Simulation summary

HfTaNbC3 in P3m1 by rev-vdW-DF2 -> D(E) averaged from about 0.2 eV below to about 0.2 eV above EF 0.289 states/eV per atom
C5Ge3Si2 in R3m by DFT (PBEsol) -> D(E) averaged from about 0.2 eV below to about 0.2 eV above EF 0.173 states/eV per atom
BiY₂Te in R3̄m by DFT (PBEsol) -> D(E) averaged from about 0.2 eV below to about 0.2 eV above EF 0.423 states/eV per atom, average Fermi velocity 6.286 10⁵ m/s, isotropic shear modulus μ (Hill approximation) 33.27 GPa, E_Hill 84.96 GPa, elastic stiffness constant C11 106.3 GPa, elastic stiffness constant C12 33.44 GPa
SnTi₂S₂Se₄ in P3m1 by rev-vdW-DF2 -> D(E) averaged from about 0.2 eV below to about 0.2 eV above EF 0.186 states/eV per atom
Ga₂ZnPt₃ in P4/mmm by v2-sregTM -> D(E) averaged from about 0.2 eV below to about 0.2 eV above EF 0.301 states/eV per atom
PtLaNAs in P4/nmm by r²SCAN+SOC -> D(E) averaged from about 0.2 eV below to about 0.2 eV above EF 0.367 states/eV per atom
Sn₂Ir₂Zn in P3̄m1, on the lattice of MgIr2Sn2 by r²SCAN+D3(BJ)-ATM -> D(E) averaged from about 0.2 eV below to about 0.2 eV above EF 0.402 states/eV per atom
AuInSn in P4/nmm by r2SCAN meta-GGA -> D(E) averaged from about 0.2 eV below to about 0.2 eV above EF 0.351 states/eV per atom, orientationally averaged unscreened plasma frequency 7.688 eV, Drude ħω_p (ab-plane component) 8.251 eV, ħω_p,c 6.416 eV, orientation-averaged ρλ product 10.78 10⁻¹⁶ Ω m², in-plane ρλ product 9.707 10⁻¹⁶ Ω m²
AlMgZr₈ in P4/m by DFT-LDA -> D(E) averaged from about 0.2 eV below to about 0.2 eV above EF 1.056 states/eV per atom
Hf2B in R3m by optB88-vdW -> D(E) averaged from about 0.2 eV below to about 0.2 eV above EF 0.602 states/eV per atom
AgSc₂Si₂ in P4/mbm by r2SCAN meta-GGA -> D(E) averaged from about 0.2 eV below to about 0.2 eV above EF 0.462 states/eV per atom
GaZn₂Rh in P4/mmm by r²SCAN-L -> D(E) averaged from about 0.2 eV below to about 0.2 eV above EF 0.389 states/eV per atom, average Fermi velocity 7.827 10⁵ m/s
ordered InP₀.₇₅As₀.₂₅ in R3̄m by DFT (PBEsol) -> D(E) averaged from about 0.2 eV below to about 0.2 eV above EF 0.497 states/eV per atom, isotropic shear modulus μ (Hill approximation) 36.07 GPa, E_Hill 94.20 GPa, elastic stiffness constant C11 126.6 GPa, elastic stiffness constant C12 53.35 GPa, elastic stiffness constant C13 63.51 GPa
TiCd in P6̄m2 by r²SCAN+rVV10 -> D(E) averaged from about 0.2 eV below to about 0.2 eV above EF 0.685 states/eV per atom
Co3Al in Fm-3m by optPBE-vdW -> D(E) averaged from about 0.2 eV below to about 0.2 eV above EF 1.202 states/eV per atom, average Fermi velocity 2.143 10⁵ m/s, spin polarization ratio near the Fermi energy -63.76 %, largest atomic spin magnetic moment 1.638 μB
Al₅Co₂ in C2/m by rVV10 -> D(E) averaged from about 0.2 eV below to about 0.2 eV above EF 0.383 states/eV per atom
CoIrV in P6₃/mmc by HSE06 hybrid DFT -> D(E) averaged from about 0.2 eV below to about 0.2 eV above EF 0.432 states/eV per atom
Sc2ZrIn in Pmm2 by DFT (PBEsol) -> D(E) averaged from about 0.2 eV below to about 0.2 eV above EF 0.949 states/eV per atom, average Fermi velocity 2.314 10⁵ m/s, isotropic shear modulus μ (Hill approximation) 41.53 GPa, E_Hill 105.5 GPa, orientationally averaged unscreened plasma frequency 2.833 eV, orientation-averaged ρλ product 19.84 10⁻¹⁶ Ω m²
AlIr₂ZrY in I4̄m2, -1.2% uniaxial strain along [001] by vdW-DF-cx -> D(E) averaged from about 0.2 eV below to about 0.2 eV above EF 0.753 states/eV per atom, strain energy 1.190 meV atom⁻¹, longitudinal stress in uniaxial tension (+) or compression (−) -1.736 GPa
SrLaAg2As2 in P-3m1 by vdW-DF3-opt2 -> D(E) averaged from about 0.2 eV below to about 0.2 eV above EF 0.390 states/eV per atom
Al₄InCuY in P4/mmm by r²SCAN+SOC -> D(E) averaged from about 0.2 eV below to about 0.2 eV above EF 0.338 states/eV per atom
orthorhombic tungsten phosphide, +2% biaxial strain in the (010) plane, other dimensions held by r2SCAN meta-GGA -> D(E) averaged from about 0.2 eV below to about 0.2 eV above EF 0.418 states/eV per atom, strain energy 20.84 meV atom⁻¹, average in-plane normal stress (+ tensile, − compressive) 10.84 GPa
PdYP in P6₃/mmc, on the lattice of LaPdP by HSE06 hybrid DFT -> D(E) averaged from about 0.2 eV below to about 0.2 eV above EF 0.270 states/eV per atom
L10 FePt in P4/mmm, +1% uniaxial strain along [100] by HSE12s -> D(E) averaged from about 0.2 eV below to about 0.2 eV above EF 0.335 states/eV per atom, spin polarization ratio near the Fermi energy -44.74 %, largest atomic spin magnetic moment 3.620 μB, strain energy 0.976 meV atom⁻¹, longitudinal stress in uniaxial tension (+) or compression (−) 1.780 GPa [measured: FePt (P4/mmm): ordered moment 2.8 μB (for Fe, by neutron diffraction, on a bulk sample)]
ZnPdRhCd in F4̄3m by DFT-LDA -> D(E) averaged from about 0.2 eV below to about 0.2 eV above EF 0.223 states/eV per atom, average Fermi velocity 7.903 10⁵ m/s, isotropic shear modulus μ (Hill approximation) 59.95 GPa, E_Hill 162.2 GPa, elastic stiffness constant C11 232.7 GPa, elastic stiffness constant C12 159.8 GPa
Nb₃Sb in Pm3̄n, +2.4% biaxial strain in the (110) plane by vdW-DF3-opt2 -> D(E) averaged from about 0.2 eV below to about 0.2 eV above EF 0.599 states/eV per atom, strain energy 18.07 meV atom⁻¹, average in-plane normal stress (+ tensile, − compressive) 6.441 GPa
AlNi₂Ca in R3̄m, on the lattice of CaNi2Ga by DFT (PBEsol) -> D(E) averaged from about 0.2 eV below to about 0.2 eV above EF 0.598 states/eV per atom, average Fermi velocity 4.648 10⁵ m/s, orientationally averaged unscreened plasma frequency 5.314 eV, Drude ħω_p (ab-plane component) 6.141 eV, ħω_p,c 3.048 eV, orientation-averaged ρλ product 10.10 10⁻¹⁶ Ω m²
Ga₃PtLa in I4mm by HSE06 hybrid DFT -> D(E) averaged from about 0.2 eV below to about 0.2 eV above EF 0.346 states/eV per atom
ordered In₀.₅Al₀.₅Sb in P2/m by mBEEF -> D(E) averaged from about 0.2 eV below to about 0.2 eV above EF 0.489 states/eV per atom, average Fermi velocity 8.300 10⁵ m/s
ZrYF₆ in Fm3̄m, on the lattice of ScZrF6 by MS0 -> D(E) averaged from about 0.2 eV below to about 0.2 eV above EF 0.752 states/eV per atom
CaPtGeSi2 in I4mm by WC -> D(E) averaged from about 0.2 eV below to about 0.2 eV above EF 0.272 states/eV per atom
Cu₃Ru in Pmmm by optB86b-vdW -> D(E) averaged from about 0.2 eV below to about 0.2 eV above EF 0.734 states/eV per atom, average Fermi velocity 3.970 10⁵ m/s